First-principles data

r2SCAN meta-GGA predicts that Ca3Cu4MgN4 [P-4m2] has a bulk modulus of 107 GPa.
r2SCAN meta-GGA predicts that the In2Zr6C3Se6(0001) surface [P63/m, #176] has a surface energy of 0.1 J/m2.
r2SCAN meta-GGA gives SiC [Pbam, #55] a density of 3.20 g/cm³, an energy above competing phases of 32 meV/atom and a cohesive energy of 6.40 eV/atom. As measured, SiC (phase not stated) has a density of 3.2 g/cm³ (fiber). As measured, SiC (β (cubic), F-43m) has a cohesive energy of 6.34 eV per atom.
r2SCAN meta-GGA predicts that NaWO3 [R-3c] has a magnetic moment of 0.0 μB/atom.
r2SCAN meta-GGA gives Y12ScMg45 [R3m, #160] a shear modulus of 23 GPa and a Young's modulus of 59 GPa.
r2SCAN meta-GGA gives LiCdZnGaO4 [Pc, #7] a bulk modulus of 105 GPa.
r2SCAN+U+rVV10 predicts that columbite-type NiNb2O6 (remark: the magnetic order is undecided) has a largest atomic moment of 1.70 μB, a magnetisation of 0.23 T and a lead of parallel spins over the best other order of 0.0 meV per magnetic atom.
HSE06+D3 gives InSiTe3 [P-31m, #162] a magnetic moment of 0.0 μB/atom.
r2SCAN+rVV10 gives the LiCa2ICl3F(001) surface [P-1, #2] an ionization potential of 7.4 eV.
r2SCAN meta-GGA predicts that the Na2Li2Sr2CaSi2N6(010) surface [Cm, #8] has a surface energy of 0.7 J/m2.
r2SCANh predicts that Ca7Ta16TeO48 [I-42m] has a calculated band gap of 1.8 eV.
r2SCAN meta-GGA predicts that the RbKMgSnS4(110) surface [I222, #23] has an ionization potential of 4.0 eV.
r2SCAN+rVV10 gives ordered CsTaTe1.5S1.5 [Amm2, #38] a density of 5.86 g/cm³, an energy above competing phases of 70 meV/atom, a cohesive energy of 4.55 eV/atom and a states at Fermi level of 0.32 per eV per atom.
r2SCAN+rVV10 predicts that LiRaBiTe3 [Cmcm] has a shear modulus of 19 GPa and a Young's modulus of 48 GPa.
r2SCAN meta-GGA predicts that In2Cr3O12 [P213, #198] has a magnetic moment of 0.0 μB/atom.
r2SCAN meta-GGA gives Sn2Nb2O7 [C2/c, #15] a bulk modulus of 37 GPa.
r2SCANh predicts that Cu12Hg5BeIn12S30 [P1, #1] has a magnetic moment of 0.0 μB/atom.
r2SCAN meta-GGA predicts that ZrTaC2 [P63/mmc, #194] has an elongation of the equilibrium shape of 1.17, a flatness of the equilibrium shape of 1, a share of the equilibrium shape on its main form of face of 36 %, a mean surface energy of the equilibrium shape of 2.50 J/m², a formation energy of a 5 nm particle of -0.569 eV per atom and a sphericity of the equilibrium shape of 0.95.
HSE06 hybrid DFT predicts that Rb3TlCu2Nb2O2Te6 [P21] has a calculated least direct gap of 1.98 eV and a calculated band gap with spin-orbit coupling of 1.88 eV.
r2SCAN meta-GGA gives RbW18Mo8Bi4 [P4/mmm, #123] a bulk modulus of 113 GPa.
r2SCAN meta-GGA gives a neutral N vacancy in Sc2TaN3 [Pnma] (N-rich) a formation energy of 3.3 eV.
r2SCAN meta-GGA predicts that LiAlS2 [I-42d, #122] has a calculated least direct gap of 4.03 eV.
r2SCAN meta-GGA gives Y2ThSiON4 [I4/mcm, #140] a volume of 12 Å³/atom.
a hybrid's calculation of manganese's light (HSE06 ΔSCF on r2SCAN+U's structure, scaled to measurement) gives titanite-type CaAlSiO4F an energy of Mn²⁺'s emission of 2 eV.
r2SCAN meta-GGA gives AgPd7S8 [P2/m, #10] a volume of 18 Å³/atom.
r2SCAN meta-GGA predicts that LiAg23RuSb7O32 [C2, #5] has a formation energy of -0.8 eV/atom.
r2SCAN meta-GGA gives Zr3Pd4P3 [Pnma, #62] a magnetic moment of 0.0 μB/atom.
r2SCAN meta-GGA predicts that BiAuO2 [Immm] has a magnetic moment of 0.0 μB/atom.
r2SCAN+rVV10 gives the K2CuVTe4(001) surface [Fddd, #70] an ionization potential of 4.2 eV.
r2SCAN meta-GGA gives the Ni3Pd2Au(001) surface [P-1, #2] a work function of 5.3 eV.
r2SCAN+rVV10 gives Ag3F2 [Im-3m, #229] a bulk modulus of 70 GPa.
r2SCAN meta-GGA predicts that Na15Al17Se32 [P1, #1] has a formation energy of -1.2 eV/atom.